Calculated properties

Ta$_2$ReMoP$_4$ in Pmm2
functional: PET-OMAD-S (machine-learned potential)
lowest ω$_{opt}$(Γ) (< 0 if imaginary): 92.44 cm⁻¹

BiSbSe$_3$, 2D sheet
functional: DFT-PBE
lattice parameter along the a axis: 4.119 angstrom
nearest-neighbor distance averaged over all atoms: 2.881 angstrom
vertical distance between the top and bottom atoms: 6.974 angstrom
minimum distance from Se to its nearest neighbors: 2.823 angstrom
longest Se bond length in the first coordination shell: 3.095 angstrom

TiSi in P63/mmc
functional: DFT-PBE
remark: doubtful
density of states N(E) averaged over approximately E$_F$ ± 0.2 eV: 0.484 states/eV per atom

IrPtSi$_2$ in P2$_1$/m, +2% equibiaxial strain in (010), other strain components zero
functional: DFT-PBE
density of states N(E) averaged over approximately E$_F$ ± 0.2 eV: 0.159 states/eV per atom
strain energy: 16.81 meV/atom
average in-plane stress (tensile positive): 8.631 GPa

antifluorite beryllium carbide, ε_[111] = -1.5%, uniaxial
functional: PET-OMAD-S (machine-learned potential)
volume per atom: 7 Å3/atom
measured: unstrained Be2C (Fm-3m): volume = 6.77 Å³/atom (diffraction)

t-hafnium oxide, ε_[001] = -2%, uniaxial
functional: DFT-PBEsol
strain energy: 4.960 meV/atom
uniaxial stress (tension positive): -7.131 GPa

CoNiB in Ima2, -0.5% biaxial strain in the (001) plane
functional: MACE-MPA-0 (machine-learned potential)
strain energy: 0.534 meV/atom
average in-plane stress (tensile positive): -1.970 GPa

LiInO$_2$ (lithium indium oxide) in P4/nmm, (001) in-plane biaxial strain of -0.75%
functional: DFT (LDA)
volume per atom: 11 Å3/atom

LuF3 in P-3m1
functional: DFT-PBEsol
remark: without LO-TO splitting
ω$_{max}$(Γ): 460 cm⁻¹
measured: LuF3 (Pnma): highest zone-centre phonon = 528 cm⁻¹ (295 K, polarized Raman)

Ni$_2$PI in R$\bar{3}$m
functional: MACE-MPA-0 (machine-learned potential)
remark: doubtful: it relaxed to a cell whose proportions differ from the given one's by over 8%
c$_{11}$: 113.6 GPa
c$_{12}$: 66.89 GPa
c$_{13}$: 31.47 GPa
c$_{33}$: 41.01 GPa
c$_{44}$: -10.68 GPa

PdCoGeSi in Pmn2$_1$
functional: DFT (r2SCAN)
density of states N(E) averaged over approximately E$_F$ ± 0.2 eV: 0.340 states/eV per atom

ZrTi2N3 in I4/mmm
functional: optB86b-vdW
density of states N(E) averaged over approximately E$_F$ ± 0.2 eV: 0.393 states/eV per atom

wurtzite MgTe in P63mc, +3% biaxial strain in the (10-10) plane
functional: DFT-PBE
unit cell dimension c: 7.724 angstrom
ρ$_{calc}$: 3.550 g/cm^3
nearest-neighbor distance averaged over all atoms: 2.825 angstrom
minimum distance from Te to its nearest neighbors: 2.825 angstrom
longest Te bond length in the first coordination shell: 2.870 angstrom
relative change in the (10$\bar{1}$0) interplanar spacing: -2.834 %
measured: unstrained MgTe (hexagonal, P63mc): density = 3.86 g/cm³; unstrained MgTe (wurtzite, P63mc): a = 4.54, c = 7.39 Å (298 K)

calcite-type ScBO3 in R-3c, +2% biaxial strain in the (11-20) plane
functional: DFT-PBE
lattice parameter along the a axis: 4.857 angstrom
unit cell dimension c: 15.78 angstrom
ρ$_{calc}$: 3.262 g/cm^3
nearest-neighbor distance averaged over all atoms: 1.543 angstrom
minimum distance from B to its nearest neighbors: 1.389 angstrom
longest B bond length in the first coordination shell: 1.393 angstrom
measured: unstrained ScBO3 (R-3c): a = 4.748, c = 15.262 Å (diffraction); unstrained ScBO3 (calcite, R-3c): density = 3.47 g/cm³ (X-ray)

TiSn3S4Se4 in Cm, +1.5% uniaxial strain along [100]
functional: hybrid DFT (HSE06)
theoretical E$_g$ (direct): 0.823 eV

Mn$_3$Ir in P6$_3$/mmc, (11$\bar{2}$0) in-plane biaxial strain of +0.8%
functional: DFT-PBEsol
lattice parameter along the a axis: 5.130 angstrom
unit cell dimension c: 4.027 angstrom
ρ$_{calc}$: 13.01 g/cm^3
nearest-neighbor distance averaged over all atoms: 2.435 angstrom
minimum distance from Mn to its nearest neighbors: 2.396 angstrom
longest Mn bond length in the first coordination shell: 2.722 angstrom
measured: unstrained Mn3Ir (L12 (AuCu3 type), Pm-3m): density = 11070 kg/m³

WSeTe, 2D sheet
functional: optB88-vdW
remark: doubtful
electron affinity χ: 4.1 eV

IrPS in Pmn2$_1$
functional: PET-MAD-S 1.6+D3(BJ) (machine-learned potential)
remark: without LO-TO splitting
ω$_{max}$(Γ): 487 cm⁻¹

ScGe2SbS5 in P3m1
functional: MACE-MPA-0 (machine-learned potential)
remark: doubtful: it includes the strain energy of another functional's geometry
heat of formation: -0.6 eV/atom

WMoSe$_4$, 2D sheet
functional: HSEsol
remark: doubtful: the step to a band edge, which was taken from another method's bands, may not hold here
theoretical E$_g$ (direct): 0.349 eV

Mo$_2$S$_2$SeTe in P3m1, (0001) in-plane biaxial strain of +3%
functional: PBE+D3(BJ)
volume per atom: 20 Å3/atom

Mg$_3$Zn$_5$O$_8$ in P3m1, ε_[1$\bar{1}$00] = +1%, uniaxial
functional: SevenNet-0 (machine-learned potential)
strain energy: 0.441 meV/atom
uniaxial stress (tension positive): 1.156 GPa

In$_2$SeS in P$\bar{6}$m2
functional: SevenNet-l3i5+D3(BJ) (machine-learned potential)
G$_{Hill}$: 12.75 GPa
VRH Young's modulus: 33.99 GPa
c$_{11}$: 68.39 GPa
c$_{12}$: 35.39 GPa
c$_{13}$: 16.31 GPa
c$_{33}$: 46.31 GPa

iridarsenite (IrAs2) in P21/c
functional: DFT (r2SCAN)
CBM effective mass: 1.17 m_e

α-Zr$_2$N$_2$S, (11$\bar{2}$0) in-plane biaxial strain of +2.4%
functional: DFT-PBEsol
lattice parameter along the a axis: 3.642 angstrom
unit cell dimension c: 6.523 angstrom
ρ$_{calc}$: 5.494 g/cm^3
nearest-neighbor distance averaged over all atoms: 2.262 angstrom
minimum distance from N to its nearest neighbors: 2.121 angstrom
longest N bond length in the first coordination shell: 2.196 angstrom
measured: unstrained Zr2N2S (P-3m1): a = 3.605, c = 6.412 Å (diffraction)

Sr2HfTiO6 in Pmm2, +1.5% biaxial strain in the (100) plane
functional: PET-OMat-S (machine-learned potential)
strain energy: 4.605 meV/atom
average in-plane stress (tensile positive): 3.477 GPa

VNbSe4 in P21/c
functional: DFT (r2SCAN)
volume per atom: 21 Å3/atom

CdAuP$_3$ in C2/m, (010) in-plane biaxial strain of -1%
functional: WC
volume per atom: 20 Å3/atom

SnSe (tin selenide) in P6$_3$/mmc
functional: r2SCAN+rVV10
remark: doubtful: it includes the strain energy of another functional's geometry
energy relative to the Pnma phase: 102.2 meV/atom

Cs$_2$Li$_4$Fe$_2$O$_5$ in P2$_1$/c
functional: DFT (r2SCAN)
largest atomic spin magnetic moment: 3.460 Bohr magnetons

TiHfCN in Cm
functional: DFT-PBEsol
volume per atom: 11 Å3/atom

Sr2TiPbO6 in I4/m
functional: DFT-PBEsol
lowest ω$_{opt}$(Γ) (< 0 if imaginary): -75.69 cm⁻¹
mean electronic dielectric constant ε$_∞$: 5.818
n$_∞$ (orientational average): 2.412